Computed values

When unstrained BAs (zincblende, F-43m) is measured, the band gap is 1.83 eV (single crystal, UV-Vis transmission).
Q: What does GW (G₀W₀@PBE) give for cubic boron monoarsenide ((001) plane strained biaxially by +2.4%)?
A: The calculated VBM–CBM gap is 1.27 eV.

Task: estimate the WC result for PbSn2La (P4/mmm, no. 123).
Answer: calculated VBM–CBM gap 0.00 eV

Task: estimate the HSE06@PBE result for barium hydride nitride (R-3m, no. 166) ((0001) plane strained biaxially by -0.5%).
Answer: calculated VBM–CBM gap 1.99 eV

Experimentally, AlP (F-43m) has a band gap of 2.43 eV (zincblende, 300 K, indirect).
Q: What does B3LYP give for cubic aluminum monophosphide?
A: The calculated VBM–CBM gap is 3.06 eV.

Task: estimate the r2SCAN0 result for ordered TiPtGe0.5Si0.5 (P-4m2, no. 115) (under +6.75% shear between [001] and [110]).
Answer: calculated VBM–CBM gap 2.21 eV

In experiments on unstrained ZnS (2H, P63mc), the band gap is 3.91 eV (2 K, gap at Gamma).
Task: estimate the PBE0@PBE result for hexagonal zinc monosulfide ((0001) plane strained biaxially by +0.75%).
Answer: calculated VBM–CBM gap 4.20 eV

Task: estimate the DFT (PBE) result for hexagonal lanthanum oxysulphide.
Answer: calculated VBM–CBM gap 3.10 eV

When unstrained GeO2 (rutile, P42/mnm) is measured, the band gap is 4.68 eV (10 K, optical absorption).
Task: estimate the PBE0@PBE result for rutile germanium(IV) oxide ((100) plane strained biaxially by +3%).
Answer: calculated VBM–CBM gap 3.58 eV

As measured, unstrained CaS (NaCl type, Fm-3m) has a band gap of 4.43 eV (single crystal, 2 K, indirect, X conduction band to Γ valence band).
Task: estimate the GW (G₀W₀@LDA) result for rock-salt calcium monosulfide ((111) plane strained biaxially by +1.6%, remaining dimensions unchanged).
Answer: calculated VBM–CBM gap 4.15 eV

Experiment gives unstrained Ca (fcc, Fm-3m) a band gap of 0 eV (a metal, no gap).
Task: estimate the PBE+D4 result for fcc Ca (Fm-3m) (-1% biaxial strain in the (111) plane).
Answer: calculated VBM–CBM gap 0.00 eV

Task: estimate the HSE06@PBE result for AlBP2 (P-4m2, no. 115).
Answer: calculated VBM–CBM gap 1.37 eV

In the lab, unstrained VB2 (P6/mmm) shows a band gap of 0 eV (a metal, no gap).
Q: What does AM05 give for AlB2-type vanadium diboride (P6/mmm, no. 191) (+1.5% strain along the [11-20] axis, no transverse cell relaxation)?
A: The calculated VBM–CBM gap is 0.00 eV.

In experiments on unstrained LiF (Fm-3m), the band gap is 13.7 eV (single crystal, optical absorption).
Task: estimate the DFT (PBEsol) result for lithium fluoride (Fm-3m, no. 225) ((111) plane strained biaxially by +1%, remaining dimensions unchanged).
Answer: calculated VBM–CBM gap 8.87 eV

Task: estimate the HSEsol result for ZnK4As2 (R-3m, no. 166).
Answer: calculated VBM–CBM gap 1.37 eV

As measured, ZnGa2Se4 (I-4) has a band gap of 2.2 eV (defect chalcopyrite, 298 K, approximate).
Q: What does HSE06@PBE give for defect chalcopyrite zinc selenogallate?
A: The calculated VBM–CBM gap is 2.41 eV.

When unstrained SrS (rock salt, Fm-3m) is measured, the band gap is 4.3 eV (indirect).
Q: What does GW (G₀W₀@PBEsol) give for strontium monosulfide (Fm-3m, no. 225) (in the CaS lattice)?
A: The calculated VBM–CBM gap is 3.21 eV.

Q: What does DFT (PBEsol) give for SrSb (P-62m, no. 189)?
A: The calculated VBM–CBM gap is 0.00 eV.

Q: What does DFT (PBE) give for KH (Fm-3m)?
A: The calculated VBM–CBM gap is 3.43 eV.

Q: What does DFT (PBEsol) give for NiPdSi4 (P4/mmm, no. 123) (in the CoNiSi4 lattice)?
A: The calculated VBM–CBM gap is 0.00 eV.

In the lab, unstrained RhNaO2 (R-3m) shows a band gap of 1.8 eV (298 K, UV-vis diffuse reflectance).
Task: estimate the SCAN result for O3-RhNaO2 ((0001) plane strained biaxially by +2%).
Answer: calculated VBM–CBM gap 1.71 eV

Measurements on SrO (Fm-3m) find a band gap of 5.8 eV.
Q: What does DFT (PBE) give for rock-salt strontium monoxide (Fm-3m, no. 225)?
A: The calculated VBM–CBM gap is 3.31 eV.

Task: estimate the HSE06@PBE result for B2NP (I-42d) (+1.5% biaxial strain in the (110) plane).
Answer: calculated VBM–CBM gap 3.29 eV

Q: What does HSE06@PBE give for NaNCO (R3m, no. 160)?
A: The calculated VBM–CBM gap is 5.95 eV.

Q: What does AM05 give for Ga2Ca (R-3m, no. 166) (in the CaSi2 lattice)?
A: The calculated VBM–CBM gap is 0.00 eV.

When ZrO2 (monoclinic, P21/c) at ambient pressure is measured, the band gap is 5.83 eV (direct).
Q: What does HSE06@PBE give for baddeleyite (zirconium(IV) oxide) (at a pressure of 3 GPa)?
A: The calculated VBM–CBM gap is 5.68 eV.

Q: What does HSE06 hybrid DFT give for In4SbN3 (P-43m, no. 215)?
A: The calculated VBM–CBM gap is 0.00 eV.

Task: estimate the r2SCAN meta-GGA result for HfTaCu2 (P-6m2).
Answer: calculated VBM–CBM gap 0.00 eV

Experiment gives unstrained BeS (F-43m) a band gap of 5.5 eV.
Task: estimate the HSE06 hybrid DFT result for zinc-blende beryllium monosulfide (+2.4% strain along the [111] axis, no transverse cell relaxation).
Answer: calculated VBM–CBM gap 4.11 eV

Task: estimate the GW (G₀W₀@PBEsol) result for GaBPSb (P3m1, no. 156) ((0001) plane strained biaxially by +4.5%).
Answer: calculated VBM–CBM gap 0.78 eV

When unstrained Re (P63/mmc) is measured, the band gap is 0 eV (a metal, no gap).
Q: What does AM05 give for hcp rhenium (P63/mmc, no. 194) ((0001) plane strained biaxially by +1.2%)?
A: The calculated VBM–CBM gap is 0.00 eV.

Experiment gives unstrained AlAs (F-43m) a band gap of 2.2 eV (0 K).
Q: What does DFT-LDA give for B3 aluminium arsenide ([110] axis strained uniaxially by -2.4%)?
A: The calculated VBM–CBM gap is 1.16 eV.

Measurements on RuTi (B2, Pm-3m) at ambient pressure find a band gap of 0 eV (a metal, no gap).
Task: estimate the r2SCAN meta-GGA result for CsCl-type RuTi (at a pressure of 6 GPa).
Answer: calculated VBM–CBM gap 0.00 eV